First-principles data

compound  symmetry  case  theory  remark  result  lab value
Mg4SeTe3  P3m1  -1.5% biaxial strain in the (0001) plane  LDA  -  lowest optical phonon at the zone centre (negative if imaginary) 27.59 cm⁻¹; mean electronic relative permittivity 5.491  -
SbFeSe₃  R3  -0.8% uniaxial strain along [11-20]  PBEsol  -  mean transverse strain 0.332 %  -
Co2IrSi6  I4/mmm  -  SevenNet-0 (machine-learned potential)  -  shear modulus (Hill average) 21.87 GPa; Young's modulus (Hill average) 62.79 GPa; elastic constant C11 174.4 GPa; elastic constant C12 140.6 GPa; elastic constant C13 164.9 GPa; elastic constant C33 228.5 GPa  -
wurtzite SiGe  P6₃mc  -  revPBE  -  volume 22.4 Å³/atom  -
GeSiO4  P321  -1.6% biaxial strain in the (0001) plane  rigid-ion Morse (force field)  -  volume 17.7 Å³/atom  -
Pt₂GeSi  Pmn2₁  -  PBEsol  -  density of states within about 0.2 eV of the Fermi level 0.229 states/eV per atom  -
cubic HfO2  Fm-3m  -  PBE  doubtful  mean distance to the nearest neighbour 2.196 Å; lattice constant a 5.072 Å; mean distance from the Hf site to its 8 nearest neighbours 2.196 Å  a = 5.12 Å (fluorite)
TiCsSSe  Pmm2  -  LDA  -  energy of formation -1.07 eV/atom  -
fluorite-type Sn₂Pt  -  -  PBEsol  -  density of states within about 0.2 eV of the Fermi level 0.361 states/eV per atom; mean Fermi velocity 9.013 10⁵ m/s  -
NiBiO₃  R3c  -  PBE  -  computed band gap 0.00 eV  NiBiO3 (triclinic distorted perovskite, P-1): band gap 1.1 eV (powder, soft X-ray emission and absorption)
SnFe₂PbO₆  R3  -  PBE+U  -  computed band gap 1.22 eV  -
SnTiBa₂O₆  P4/mmm  -1% biaxial strain in the (001) plane  r2SCAN  -  strain normal to the (001) plane 0.692 %  -
In₄PSb₃  P3m1  +0.8% biaxial strain in the (0001) plane  PET-OMAD-S (machine-learned potential)  -  energy relative to the unstrained cell 1.130 meV/atom; mean in-plane stress, positive in tension 0.694 GPa  -
W₂CrCN₂  Imm2  -  PBEsol  not the ground state  computed band gap 0.00 eV  -
Cd₂AsI  P6̄m2  at 2 GPa  LAK  -  density of states within about 0.2 eV of the Fermi level 0.170 states/eV per atom; mean Fermi velocity 4.705 10⁵ m/s  -
TcCuAgCl₆  R3  -  optB88-vdW  -  energy of formation -0.77 eV/atom  -
SiWO₅  I4mm  -  r2SCAN+D3(BJ)  -  energy of formation -2.34 eV/atom  -
CuAl  P1̄  -  r2SCAN  -  lattice constant a 4.061 Å; lattice constant b 6.317 Å; lattice constant c 6.333 Å; density 5.497 g/cm³; mean distance to the nearest neighbour 2.448 Å; shortest distance from Cu to another atom 2.384 Å  CuAl (body-centered orthorhombic): density 5.13 g/cm³
Ca2ZrTiO6  P4/mmm  on the lattice of Pb2ZrTiO6  MACE-MPA-0 (machine-learned potential)  -  elastic constant C44 65.49 GPa  -
Ga₆AsSb₅  Cm  -1% biaxial strain in the (001) plane  PET-MAD-S 1.6 (machine-learned potential)  -  energy relative to the unstrained cell 1.989 meV/atom; mean in-plane stress, positive in tension -1.158 GPa  -
IrCoNiSi6  I4mm  -  PW91  doubtful: it includes the strain energy of another functional's geometry  energy of formation -0.41 eV/atom  -
Al2AsSb  R3m  -  revPBE  -  computed smallest direct gap 0.582 eV  -
TiW₂ZrSi₄  Pm  -  PBEsol  -  energy of formation -0.44 eV/atom  -
PtIr₃Cu₆  P6̄m2  at 6 GPa  r2SCAN+SOC  -  density of states within about 0.2 eV of the Fermi level 0.815 states/eV per atom  -
Sn₂Cu₃Ni₃  Pmm2  +3.6% uniaxial strain along [001], other dimensions held  PBE  -  density of states within about 0.2 eV of the Fermi level 0.593 states/eV per atom; energy relative to the unstrained cell 8.448 meV/atom; uniaxial stress, positive in tension 5.214 GPa  -
PbGe₃O₈  Cmmm  -  r2SCAN+rVV10  without LO-TO splitting  top optical phonon 818 cm-1  -
Bi₂ZnCa₂  Ibam  -  PET-MAD-S 1.6 (machine-learned potential)  -  bulk modulus 36 GPa  -
SnCuO2  P4mm  -  PBE+D3  -  volume 16.0 Å³/atom  -
Heusler TiFe2Sn  Fm-3m  -1% biaxial strain in the (001) plane  PBEsol  doubtful  density of states within about 0.2 eV of the Fermi level 0.141 states/eV per atom  -
gamma'-MoC  P6₃/mmc  -  LDA  -  energy of formation -0.08 eV/atom  MoC (phase not stated): formation enthalpy -2 kcal/mol (298 K)
CuNi  P6̄m2  -2% biaxial strain in the (0001) plane  LDA  doubtful  computed band gap 0.00 eV  -
Al₆PAs₄Sb  R3  -  PBE+D3  doubtful: it includes the strain energy of another functional's geometry  energy of formation -0.43 eV/atom  -